MoP2 (space group Cmc21), uniaxially strained by +0.75% along [100] / GGA-PBEsol / V/N 14.4 A^3/atom
monoclinic AgSbS2 (space group C2/c), biaxially strained by +1.2% in the (100) plane / GGA-PBEsol (remark: doubtful) / hole effective mass (harmonic mean over directions) 0.858 m₀
NbZr3CN3 (space group P4/mmm) / r²SCAN / V/N 11.9 A^3/atom
Ru7Ge3Si (space group P-6m2) / GGA-PBEsol / formation energy -0.02 eV/atom
Bi2CdCs4Cl12 (space group R-3m) / HSE06 / calculated VBM–CBM gap 3.97 eV; vs experiment: optical gap 3.33 eV (powder, diffuse reflectance)
SiO2 (space group P6322), uniaxially strained by -0.8% along [0001] / TASK (remark: doubtful) / hole effective mass (harmonic mean over directions) 1.646 m₀
3R-Lu2CCl2, uniaxially strained by +1% along [1-100] / rev-vdW-DF2 (remark: doubtful) / electron effective mass 0.45 m₀
CoKF3 (space group P4/mmm), uniaxially strained by +1.5% along [001] / GGA-PBEsol / calculated VBM–CBM gap 0.00 eV